DFT results

optB86b-vdW predicts that Tl6SeI4 in P4/mnc, No. 128 has a volume of 37.0 A^3/atom. When it is measured, the volume is 37.04 Å³/atom (diffraction).
BEEF-vdW gives defect chalcopyrite CdGa2S4 a volume of 23.9 A^3/atom. Experiment gives CdGa2S4 (I-4) a volume of 22.37 Å³/atom (diffraction).
vdW-DF3-opt2 gives Ba4Ge3S9Cl2 in P63 a volume of 27.5 A^3/atom. Experiment gives it a volume of 27.96 Å³/atom (293 K, diffraction).
PBE0 predicts that BSb in F-43m, No. 216 has a volume of 17.8 A^3/atom.